Compound & Symmetry & Case & Functional & Remark & Result & measured \\
\hline
ordered Ba$_{0.25}$Sr$_{0.75}$Se$_{0.25}$Te$_{0.75}$ & No. 38 & biaxially strained by -1% in the (010) plane & DFT-PBEsol & doubtful & mean electron effective mass 0.35 m_e & - \\
titanium tungsten boride (Ti$_2$WB$_2$) & No. 127 & - & WC & - & density of states within about 0.2 eV of the Fermi level 0.432 states/eV per atom & - \\
niobium monocarbide (NbC) & No. 187 & - & HISS & - & bulk modulus 309 GPa & NbC (Fm-3m): bulk modulus 300 GPa (ultrasonic) \\
Bi$_6$O$_8$S & No. 148 & - & SevenNet-l3i5 (machine-learned potential) & - & elastic constant C44 11.53 GPa; Poisson's ratio (Hill average) 0.016; longitudinal speed of sound in a polycrystal 2.124 km/s; transverse speed of sound in a polycrystal 1.490 km/s; elastic Debye temperature 180.9 K & - \\
MgZn2O3 & P-3m1 & +1.6% biaxial strain in the (0001) plane & rigid-ion Morse (force field) & - & volume 9.4 Å³/atom & - \\
PdAuAg2Sn6 & P2 & +0.8% uniaxial strain along [100] & DFT-PBEsol & - & computed band gap 0.00 eV & - \\
FeNi7B4 & Cmm2 & +4.5% shear strain between [001] and [010] & DFT (LDA) & - & density of states within about 0.4 eV of the Fermi level 0.696 states/eV per atom; spin polarisation near the Fermi level -13.54 %; largest spin moment on one atom 1.891 μB & - \\
tin carbide (Sn$_5$C) & No. 69 & - & optB88-vdW & - & density of states within about 0.4 eV of the Fermi level 0.321 states/eV per atom & - \\
TiTaNiGe5 & P4/mmm & - & DFT-HSE06 & - & density of states within about 0.2 eV of the Fermi level 0.407 states/eV per atom & - \\
carbon dioxide phase III & - & - & HSE06+D3 & - & computed smallest direct gap 8.761 eV; hole mass (harmonic mean over directions) 3.044 m_e & - \\
manganese cadmium sulfide (MnCdS$_2$) & No. 115 & in the MnCoS$_2$ lattice & DFT-HSE06 & - & largest spin moment on one atom 4.238 μB & - \\
C$_{12}$H$_4$I$_4$O$_2$S$_4$ & No. 2 & at 4 GPa & r2SCAN+rVV10 & - & volume 14.2 Å³/atom & C12H4I4O2S4 (P-1) at ambient pressure: volume 17.76 Å³/atom (300 K, diffraction) \\
ScCo2Sn & P4/mmm & P4/mmm order with 33% unlike pairs & DFT-PBEsol & - & volume 14.7 Å³/atom & ScCo2Sn (Fm-3m): volume 14.81 Å³/atom (diffraction) \\
intermetallic WCoNiCu & No. 47 & - & DFT-r2SCAN & - & computed band gap 0.00 eV & - \\
TaGe & Fm-3m & - & MS1 & - & density of states within about 0.2 eV of the Fermi level 0.605 states/eV per atom; mean Fermi velocity 6.148 10⁵ m/s & - \\
pyrochlore KTO & - & - & DFT-PBEsol & - & volume 14.8 Å³/atom & KTaO3 (Pm-3m): volume 12.69 Å³/atom (298 K, diffraction) \\
intermetallic In$_2$CoNiSn$_2$ & No. 160 & biaxially strained by +1.6% in the (11$\bar{2}$0) plane & DFT (LDA) & - & volume 18.9 Å³/atom & - \\
SnCd$_4$S$_3$Se$_2$ & No. 160 & - & DFT-HSE06 & - & computed band gap 1.48 eV & - \\
intermetallic MnFe$_4$PdCo$_2$ & No. 47 & - & DFT-r2SCAN & - & density of states within about 0.2 eV of the Fermi level 0.565 states/eV per atom; spin polarisation near the Fermi level -51.28 %; largest spin moment on one atom 3.053 μB & - \\
alpha-TiAu & - & uniaxially strained by -0.8% along [001] & vdW-DF & - & volume 17.8 Å³/atom & unstrained TiAu (Pm-3m): volume 17.23 Å³/atom (diffraction) \\
L11 PtCu & R-3m & -1.6% biaxial strain in the (10-10) plane & DFT (LDA) & - & volume 12.9 Å³/atom & - \\
intermetallic MnNi$_{14}$Sn & No. 123 & - & DFT-r2SCAN & - & lattice constant a 5.029 Å; lattice constant c 7.105 Å; density 9.199 g/cm³; mean distance to the nearest neighbour 2.458 Å & - \\
intermetallic V$_3$Ru$_3$Ga$_2$ & No. 160 & - & DFT (LDA) & doubtful: it includes the strain energy of another functional's geometry & formation energy -0.34 eV/atom & - \\
intermetallic Ir$_7$RhNi$_2$ & No. 156 & uniaxially strained by -1.5% along [0001] & DFT-r2SCAN & - & energy relative to the unstrained cell 3.696 meV/atom; uniaxial stress, positive in tension -6.346 GPa & - \\